First-principles data

DFT-PBEsol predicts that B4Nb (#12) has an atomic volume of 9.0 A^3/atom.
DFT (LDA) gives GaP (P42/mnm) an atomic volume of 21.0 A^3/atom. In experiments on GaP (F-43m), the volume is 20.24 Å³/atom (diffraction).